Simulation summary

Mg₂GeO₄ (I-42d), under biaxial strain of +1.5% in the (001) plane by SCAN => calculated minimum vertical band gap 3.890 eV [observed: Mg2GeO4 (spinel, Fd-3m): optical gap = 5.1 eV (film, spectroscopic ellipsometry)]
Fr₂NaLiSe₂ (P-4m2), uniaxial strain ∥ [100]: -1.5% by sX-LDA => calculated minimum vertical band gap 2.254 eV, median ħω of optical transitions 5.752 eV
TiS2 (R-3m) by HSE06+D3(BJ) => calculated minimum vertical band gap 1.225 eV
CdScPS (R3m) by B3LYP => calculated minimum vertical band gap 3.463 eV
C₄F₆ (R-3m), at 6 GPa by r²SCANh => calculated minimum vertical band gap 7.178 eV
Lu2O3 (Cmcm), -1% biaxial strain in the (010) plane by hybrid DFT (HSE06) => calculated minimum vertical band gap 4.305 eV, median ħω of optical transitions 10.98 eV [observed: unstrained Lu2O3 (Ia-3): band gap = 5.5 eV (optical edge)]
LiTlO (Pmmn) by B3LYP => calculated minimum vertical band gap 2.121 eV
zinc-blende CdSe (F-43m) by hybrid DFT (HSE06) => calculated minimum vertical band gap 1.567 eV [observed: band gap = 1.71 eV (zincblende)]
C₁₆H₁₀ZnN₄O₂ (P-1), at 2 GPa by rVV10 => calculated minimum vertical band gap 2.270 eV
In₄S₄TeSe (Cm) by rev-vdW-DF2 (remark: doubtful: the gap is so narrow that the bands may be crossed or inverted) => calculated minimum vertical band gap 0.039 eV
Ba₂CdS₃ (P-3m1) by DD-r²SCANH => calculated minimum vertical band gap 3.431 eV
Sc₂Al₃BN₆ (R3), under biaxial strain of +3% in the (0001) plane by LC-ωPBE => calculated minimum vertical band gap 9.707 eV
PbLaPSe (R3m) by hybrid DFT (HSE06) => calculated minimum vertical band gap 1.780 eV, reciprocal of the direction-averaged inverse hole effective mass 0.243 m_e
Li2HfF6 (P312) by DFT-LDA => calculated minimum vertical band gap 7.221 eV
SnGe₂SeTe₂ (Cm), uniaxial strain ∥ [010]: -0.75% by mBJ => calculated minimum vertical band gap 0.697 eV
C₆H₂₂Br₄N₂Sn (P-1), at the lattice parameters of C₆H₂₂Cl₄N₂Sn by HSE06+D3(BJ) => calculated minimum vertical band gap 5.238 eV
rocksaline MgWN₂, biaxially strained by +2% in the (0001) plane, cell otherwise fixed by hybrid DFT (HSE06) => calculated minimum vertical band gap 2.362 eV, reciprocal of the direction-averaged inverse hole effective mass 0.353 m_e, E_strained − E_unstrained 18.70 meV atom⁻¹, avg. in-plane stress (+ = tension) 15.14 GPa
Ga₄Al₃P₆As (R3m), under biaxial strain of +1% in the (10-10) plane by DFT (r2SCAN) => calculated minimum vertical band gap 1.934 eV
HP3-SiS₂, applied [110]–[001] shear of +2.4% by r²SCAN+D3(BJ)-ATM => calculated minimum vertical band gap 3.534 eV
RbAsS₃ (Immm) by hybrid DFT (HSE06) => calculated minimum vertical band gap 2.565 eV
MgCdZn₂Te₄ (Amm2) by DFT (r2SCAN) => calculated minimum vertical band gap 1.673 eV
Ti₃SnO₈ (P2), uniaxial strain ∥ [100]: +1.5% by hybrid DFT (HSE06) => calculated minimum vertical band gap 4.132 eV
Ca3SiO5 (I4/mcm) by RS-DDH => calculated minimum vertical band gap 6.893 eV
orthorhombic BeSiN₂ (Pna2₁), uniaxial strain ∥ [010]: -1.6% by HSE06@PBE => calculated minimum vertical band gap 6.643 eV